vanadium niobium carbide VNbC2 [P-6, hexagonal] by GGA-PBE => theoretical energy band gap 0.00 eV
BaTiO2S [Pm, monoclinic], -2.4% axial strain along [010] at fixed cross-section by GW (G0W0@PBEsol) => theoretical energy band gap 3.45 eV
TiSiC2 [P63mc], -2% biaxial strain in the (0001) plane by HSE => theoretical energy band gap 1.58 eV
4H-SiC by HSE06@PBE => theoretical energy band gap 3.18 eV; vs experimental value: band gap 3.26 eV (4H polytype)
magnesium cadmium zinc oxide MgCdZn2O4 [P4mm, tetragonal] by GGA-PBEsol => theoretical energy band gap 0.00 eV
InSc3O6 [R3], +1% biaxial strain in the (0001) plane by GGA-PBE => theoretical energy band gap 3.69 eV
ordered W0.5Mo0.5O3 [P4mm, tetragonal] by HSEsol => theoretical energy band gap 1.14 eV
delafossite CuAlO2 [R-3m, rhombohedral] by GW (G0W0@PBE) => theoretical energy band gap 1.46 eV
scandium gallium oxide ScGaO3 [P6_3/mmc, hexagonal] by rSCAN => theoretical energy band gap 3.45 eV
cubic WO3 by HSEsol => theoretical energy band gap 1.58 eV; vs experimental value: WO3 (P21/c): band gap 2.7 eV (indirect)
gallium nitride GaN by HSE03 => theoretical energy band gap 2.98 eV; vs experimental value: band gap 3.4 eV (hexagonal)
GaAlNSb [Pmm2, orthorhombic] by GGA-PBEsol => theoretical energy band gap 0.00 eV
MgZn3O4 [P3m1] by PBE0@PBE => theoretical energy band gap 3.74 eV; vs experimental value: MgZn3O4 (alloy, P63mc): band gap 3.83 eV (film, optical absorption)
lead zinc telluride PbZnTe2 [P-4m2, tetragonal], in the unit cell of HgZnTe2 by rSCAN => theoretical energy band gap 0.27 eV
aluminum tantalum oxide AlTaO4 [I-4m2, tetragonal] by GGA-PBE => theoretical energy band gap 2.33 eV
PbCdSSe [P-6m2, hexagonal], pressurized to 3 GPa by r2SCAN+rVV10 => theoretical energy band gap 0.00 eV